Simulation summary

vdW-DF3-opt2 run on 1T-platinum disulfide in P-3m1, trigonal, +2.25% shear strain between [1-100] and [0001] (remark: doubtful: it relaxed to a cell whose proportions differ from the given one's by over 8%) finished: lowest optical phonon at the zone centre (negative if imaginary) = 288.3 cm⁻¹
PET-OMat-S (machine-learned potential) run on CrFeCoSi in F-43m finished: volume = 11 Å³ per atom
r²SCAN+rVV10 run on In3ZrHf2Mg6 in C2/m, monoclinic finished: density of states within about 0.4 eV of the Fermi level = 0.411 states/eV per atom
PBEsol run on Be3HgS3Se in R3m, rhombohedral, +1% uniaxial strain along [11-20] (remark: doubtful) finished: mean electronic relative permittivity = 6.588, long-wavelength refractive index (mean over directions) = 2.567
vdW-DF3-opt1 run on InBiSb2S6 in Cm, monoclinic, at 2 GPa finished: volume = 23 Å³ per atom
AM05 run on diamond (carbon), -0.5% uniaxial strain along [110] finished: volume = 6 Å³ per atom [experiment: unstrained C (Fd-3m): volume 5.67 Å³/atom (283 K, diffraction)]
PBEsol+DMFT run on Ru4Ti4C3N in I4mm, tetragonal finished: largest lasting moment of a d shell in the paramagnet = 0.133 μB, largest instantaneous moment of a d shell = 1.582 μB, mass enhancement of the quasiparticles = 1.189
r²SCAN run on Ru2Nb5Ta in I4/mmm, tetragonal finished: density of states within about 0.4 eV of the Fermi level = 0.626 states/eV per atom, highest zone-centre vibration of the computed cell = 245.1 cm⁻¹, energy of mixing from Ta3Ru and Nb3Ru in the P4/mmm structure = 7.654 meV/atom
mBEEF run on ZnPdSrBa in R3m, rhombohedral finished: density of states within about 0.2 eV of the Fermi level = 0.653 states/eV per atom
MS-B86bl run on AlGa5N6 in Cmmm, orthorhombic, -2% biaxial strain in the (001) plane finished: volume = 9 Å³ per atom
r²SCAN run on SnHgCu2STe2Se in Cm, monoclinic finished: formation energy = -0.3 eV per atom
LDA (VWN) run on ZrLiNaF6 in P312, trigonal (remark: doubtful) finished: mean electron effective mass = 5.41 electron masses
HSE03 run on ZrCo2Ge2 in I4/mmm, tetragonal, +0.8% biaxial strain in the (110) plane finished: computed band gap = 0.0 eV
SevenNet-l3i5 (machine-learned potential) run on TaHf3P4 in P3m1, trigonal finished: elastic constant C44 = 101.4 GPa, Poisson's ratio (Hill average) = 0.314, longitudinal speed of sound in a polycrystal = 4.877 km/s, transverse speed of sound in a polycrystal = 2.541 km/s, elastic Debye temperature = 325.9 K
PET-OMat-S+D3(BJ) (machine-learned potential) run on Mg2BaN2 in P-3m1, trigonal, at 3 GPa finished: mean lattice thermal conductivity at 300 K = 6.915 W/(m K), lattice thermal conductivity across the c axis at 300 K = 8.200 W/(m K), lattice thermal conductivity along the c axis at 300 K = 4.345 W/(m K), mean lattice thermal conductivity at 300 K with a single isotope of each element = 7.022 W/(m K)
SOGGA run on ScCsTe2 in Ama2, orthorhombic finished: formation energy = -1.0 eV per atom
PBEsol run on Lu4N3 in I4/mmm, tetragonal finished: resistivity at 300 K = 25 μΩ cm
AM05 run on SnSiO4 in P2221, orthorhombic finished: volume = 18 Å³ per atom
PET-MAD-S 1.6 (machine-learned potential) run on CaHfGa in P4/nmm finished: volume = 25 Å³ per atom
HSE06 run on PbCaO2S in P4mm, tetragonal, on the lattice of CaSnO2S finished: computed smallest direct gap = 1.057 eV
PET-OMat-S (machine-learned potential) run on In3Zr5 in Cmmm, orthorhombic finished: lowest optical phonon at the zone centre (negative if imaginary) = 51.75 cm⁻¹
rVV10 run on Mg2Pb4S3Se3 in C2/m, monoclinic (remark: doubtful: it includes the strain energy of another functional's geometry) finished: formation energy = -0.8 eV per atom
WC run on AgCa2Si in Fm-3m, cubic finished: volume = 23 Å³ per atom
r²SCAN run on CsFrAt2 in P4/mmm, tetragonal, +1.6% biaxial strain in the (001) plane, other dimensions held finished: energy relative to the unstrained cell = 2.233 meV/atom, mean in-plane stress, positive in tension = 0.400 GPa
PBEsol run on PbCuAsO4 in P-1, triclinic, -1.5% biaxial strain in the (001) plane (remark: without LO-TO splitting) finished: highest zone-center phonon frequency = 800 cm⁻¹
PET-OMAD-S (machine-learned potential) run on Ag3Pt in Pm-3m, cubic, +1% uniaxial strain along [111] finished: lowest optical phonon at the zone centre (negative if imaginary) = 111.9 cm⁻¹
DD-RSH-CAM run on TiRhP in F-43m finished: computed band gap = 1.5 eV
HISS run on In5Mg3Ni4 in P-43m, cubic, on the lattice of Pt4Mg3In5 finished: density of states within about 0.4 eV of the Fermi level = 0.432 states/eV per atom
optPBE-vdW run on Ti2VSi2Ge in Cmmm finished: formation energy = -0.4 eV per atom
PBEsol run on Ga2AgAsTe2 in I-4m2, tetragonal finished: volume = 27 Å³ per atom
HSE06 run on In3BN2P2 in P-4m2 finished: density of states within about 0.2 eV of the Fermi level = 0.061 states/eV per atom
r²SCAN run on AlAsO4 in I41md finished: mean electron effective mass = 0.33 electron masses